Simulation summary

r2SCAN+D4 gives rhombohedral BiAlO$_{3}$ (-0.75% (0001) biaxial strain) a volume of 10.8 Å³/atom.
PET-OMat-S (machine-learned potential) gives Ge$_{3}$Si in No. 156 (+0.75% (0001) biaxial strain) a volume of 23.2 Å³/atom.
rigid-ion Morse (force field) gives Sr3ZrSn2O9 in Cmmm a volume of 13.8 Å³/atom.
DFT-PBE gives Pb$_{8}$Cd$_{2}$S$_{5}$Te$_{5}$ in No. 8 (+2% strain applied along the [100] axis) a volume of 31.6 Å³/atom.
PET-OMat-S (machine-learned potential) gives Ba$_{2}$BiTaO$_{6}$ in No. 123 (at a pressure of 8 GPa) a volume of 15.4 Å³/atom.
DFT-r2SCAN predicts that Ag$_{2}$CuSn in No. 31 has a volume of 17.3 Å³/atom.
DFT-PBEsol gives BaPbZrHfO6 in Pmmm a volume of 14.3 Å³/atom.
DFT-PBEsol gives CuZn$_{6}$O$_{7}$ in No. 160 a volume of 11.7 Å³/atom.
rigid-ion Morse (force field) predicts that SnSi$_{3}$O$_{8}$ in No. 71 (+3% (010) biaxial strain) has a volume of 9.6 Å³/atom.
PET-OMAD-S (machine-learned potential) gives TlBPAs in No. 160 (-2% (11$\bar{2}$0) biaxial strain) a volume of 19.3 Å³/atom.
rev-vdW-DF2 predicts that Sn$_{2}$SeTe$_{3}$ in No. 44 has a volume of 32.0 Å³/atom.
DFT-PBEsol gives MgCdGe in No. 119 a volume of 22.2 Å³/atom.
SevenNet-l3i5 (machine-learned potential) gives ZrNb$_{2}$Mo$_{3}$Co$_{7}$ in No. 160 a volume of 13.4 Å³/atom.
PET-OMat-S+D3(BJ) (machine-learned potential) gives CdZnO$_{2}$ in No. 156 a volume of 14.3 Å³/atom.
When InSb (F-43m) is measured, the volume is 33.98 Å³/atom (diffraction). DFT (LDA) gives InSb in No. 187 a volume of 25.2 Å³/atom.
PET-MAD-S 1.6+D3(BJ) (machine-learned potential) predicts that half-Heusler TiCoSb (-2.4% strain applied along the [110] axis) has a volume of 16.2 Å³/atom.
DFT-PBE predicts that NbP in P-6m2 has a volume of 16.0 Å³/atom.
SCAN predicts that Ti$_{2}$SiGe in No. 51 (+1% (010) biaxial strain) has a volume of 17.4 Å³/atom.
In the lab, MnO (Fm-3m) shows a volume of 10.97 Å³/atom (diffraction). DFT-r2SCAN gives MnO in No. 166 a volume of 10.8 Å³/atom.
PBE+U predicts that Na$_{2}$Ti$_{4}$Cr$_{2}$O$_{13}$ in No. 12 has a volume of 12.3 Å³/atom.
rVV10 predicts that In3AlP4 in Cm has a volume of 25.1 Å³/atom.
DFT-r2SCAN gives LaPbAlNbO$_{6}$ in No. 216 (-1% (111) biaxial strain) a volume of 12.0 Å³/atom.
DFT-r2SCAN predicts that SiGe in No. 4 has a volume of 19.5 Å³/atom.
PBE+D3(BJ) gives In$_{2}$CS in No. 156 (+2% (0001) biaxial strain) a volume of 21.7 Å³/atom.